First-principles data

DFT (PBEsol) run on hexagonal Zr4AlPb (P-6m2) finished: density of states within about 0.4 eV of the Fermi energy = 0.770 states/eV per atom
DFT (PBEsol) run on MoAlB MAB phase, Ga replacing Al, 25% Ga finished: density of states within about 0.4 eV of the Fermi energy = 0.229 states/eV per atom
DFT-LDA run on hexagonal MoN (P6_3/mmc), W replacing Mo (site 1 of 2), 25% W finished: density of states within about 0.4 eV of the Fermi energy = 0.375 states/eV per atom
r2SCAN meta-GGA run on AgCuIn4 (I422) finished: density of states within about 0.4 eV of the Fermi energy = 0.356 states/eV per atom
r2SCAN meta-GGA run on orthorhombic NbMo (Cmm2) finished: density of states within about 0.4 eV of the Fermi energy = 0.700 states/eV per atom
GFN1-xTB (tight binding) run on Ti3SeS2 (P-6m2) finished: density of states within about 0.4 eV of the Fermi energy = 2.717 states/eV per atom
DFT (PBEsol) run on tetragonal MnPtPd2Ni4 (P4mm), Ag replacing Pt, 1 in 4 finished: density of states within about 0.4 eV of the Fermi energy = 1.300 states/eV per atom, spin polarisation near the Fermi level = -22.00 %, net spin magnetisation per cell = 25.18 μ_B, largest on-site spin moment = 3.249 μ_B
DFT (PBEsol) run on tetragonal CaMnSi (P4/nmm) finished: density of states within about 0.4 eV of the Fermi energy = 0.710 states/eV per atom, spin polarisation near the Fermi level = -19.54 %, largest on-site spin moment = 2.153 μ_B [measured: ordered moment = 3.27 μB (powder, for Mn, neutron diffraction)]
DFT (PBE) run on orthorhombic Hf3TiC4 (Cmmm), Nb replacing Hf (site 2 of 2), 8.33% Nb finished: density of states within about 0.4 eV of the Fermi energy = 0.165 states/eV per atom
PW91 run on orthorhombic SnSi3 (Cmcm) finished: density of states within about 0.4 eV of the Fermi energy = 0.174 states/eV per atom
r2SCAN meta-GGA run on TaSnS4, Bi replacing Ta in a sheet, 1 in 6 finished: density of states within about 0.4 eV of the Fermi energy = 0.242 states/eV per atom
rSCAN run on rhombohedral Fe2O3 (R-3c) finished: density of states within about 0.4 eV of the Fermi energy = 0.366 states/eV per atom, spin polarisation near the Fermi level = -96.63 %, largest on-site spin moment = 0.956 μ_B [measured: Fe2O3 (α, corundum, R-3c): ordered moment = 5 μB (for Fe)]